DFT results

1. monoclinic C2 Hf1 N2 Zr3 in Cm, S(N) center (next to 1 Hf and 5 Zr), 25% S doping: GGA-PBE electronic density of states near the Fermi level (within about 0.4 eV) 0.302 states/eV per atom
2. Fe5PtNi4 in P4/mmm, Mn substituting for Fe (site 2 of 3), 20% Mn: BLYP electronic density of states near the Fermi level (within about 0.4 eV) 0.854 states/eV per atom, DOS spin polarization near E_F -33.96 %, total spin moment m_s of the cell 16.71 μ_B, maximum local spin moment 3.115 μ_B
3. Mo1 Se4 Ta1, 2D slab: GGA-PBE (remark: doubtful) electronic density of states near the Fermi level (within about 0.4 eV) 0.510 states/eV per atom
4. fcc Ag: r²SCAN electronic density of states near the Fermi level (within about 0.4 eV) 0.283 states/eV per atom
5. orthorhombic Cd3 Nb2 P2 Sb2 in Cmm2: WC electronic density of states near the Fermi level (within about 0.4 eV) 0.628 states/eV per atom
6. Co3NiSi8 in I4/mmm: GGA-PBEsol electronic density of states near the Fermi level (within about 0.4 eV) 0.259 states/eV per atom
7. Ti in Fm-3m, neutral H interstitial, 27-atom cell: PW91 electronic density of states near the Fermi level (within about 0.4 eV) 1.571 states/eV per atom
8. monoclinic Ge5 Si4 Sn1 in Cm, Sb(Si) center (site 4 of 4), 1 out of 12: GFN1-xTB (tight binding) electronic density of states near the Fermi level (within about 0.4 eV) 0.152 states/eV per atom
9. tetragonal Ru2 Si2 Y1 in I4/mmm, Ge(Si) center, 1 out of 10: rev-vdW-DF2 electronic density of states near the Fermi level (within about 0.4 eV) 0.498 states/eV per atom
10. rhombohedral Hf2 P3 Ti2 in R3: GGA-PBE electronic density of states near the Fermi level (within about 0.4 eV) 0.600 states/eV per atom
11. tetragonal Al4 Cu1 Rh1 in I422, V(Cu)[0] center, 24-site supercell: GGA-PBE electronic density of states near the Fermi level (within about 0.4 eV) 0.441 states/eV per atom
12. trigonal Co3 Rh2 Ru1 in P3m1, Ni(Co) center (next to 9 Co and 3 Ru), 16.7% Ni doping: GGA-PBEsol electronic density of states near the Fermi level (within about 0.4 eV) 1.227 states/eV per atom, DOS spin polarization near E_F -17.15 %, total spin moment m_s of the cell 9.615 μ_B, maximum local spin moment 1.825 μ_B
13. cubic Co2 Fe1 Si1 in Fm-3m, Si(Fe)[0] center, 32-site supercell: GGA-PBEsol electronic density of states near the Fermi level (within about 0.4 eV) 0.798 states/eV per atom, DOS spin polarization near E_F -49.30 %, total spin moment m_s of the cell 37.9 μ_B, maximum local spin moment 2.705 μ_B
14. tetragonal Co3 Fe2 Ni3 in P-4m2, Pd(Ni) center (next to 4 Co, 4 Fe and 4 Ni), 16.7% Pd doping: GGA-PBE electronic density of states near the Fermi level (within about 0.4 eV) 0.868 states/eV per atom, DOS spin polarization near E_F -55.94 %, total spin moment m_s of the cell 24.3 μ_B, maximum local spin moment 2.850 μ_B
15. hexagonal Co12 Li1 Mg1 P8 in P-6m2: GGA-PBEsol electronic density of states near the Fermi level (within about 0.4 eV) 0.603 states/eV per atom
16. cubic Al in Fm-3m: r²SCAN+rVV10 electronic density of states near the Fermi level (within about 0.4 eV) 0.374 states/eV per atom, Voigt–Reuss–Hill shear modulus 40.54 GPa, aggregate Young's modulus Y (VRH) 106.2 GPa, elastic constant C11 137.5 GPa, elastic constant C12 71.24 GPa, elastic constant C44 46.39 GPa; vs observed: shear modulus 26 GPa (typical value), Young's modulus 69 GPa (293 K), C11 108 GPa (fcc, single crystal, 298 K), C12 60.4 GPa (at room temperature, on a single crystal), C44 28.4 GPa (fcc, single crystal, 298 K)
17. TiMo3CN3 in P3m1: SCAN electronic density of states near the Fermi level (within about 0.4 eV) 0.319 states/eV per atom
18. Cu4Mn2SnPtS8 in Amm2: GGA-PBE electronic density of states near the Fermi level (within about 0.4 eV) 0.417 states/eV per atom, DOS spin polarization near E_F 28.59 %, maximum local spin moment 3.433 μ_B
19. hexagonal Ti2 Zr1 in P6/mmm: GGA-PBE electronic density of states near the Fermi level (within about 0.4 eV) 1.117 states/eV per atom
20. tetragonal Ba2 Cu1 Hg1 O4 in P4/mmm, V(Ba)[0] center, 32-site supercell: r²SCAN electronic density of states near the Fermi level (within about 0.4 eV) 0.227 states/eV per atom
21. orthorhombic Ge1 Si5 W3 in Fmm2, V(Si)[0] center (next to 1 Ge, 4 Si and 5 W), 27-site supercell: r²SCAN+D3(BJ)-ATM electronic density of states near the Fermi level (within about 0.4 eV) 0.323 states/eV per atom
22. cubic Bi1 O3 Rb1 in Pm-3m: GGA-PBE electronic density of states near the Fermi level (within about 0.4 eV) 0.314 states/eV per atom
23. cubic Ag2 Cu3 Se4 in P-43m, Mg(Ag) center (site 1 of 2), 1 out of 8: GGA-PBEsol electronic density of states near the Fermi level (within about 0.4 eV) 0.612 states/eV per atom
24. monoclinic Hf1 S2 Se2 Ti1 in P2/m, V(Ti)[0] center, 24-site supercell: PBE+D3(BJ) electronic density of states near the Fermi level (within about 0.4 eV) 0.445 states/eV per atom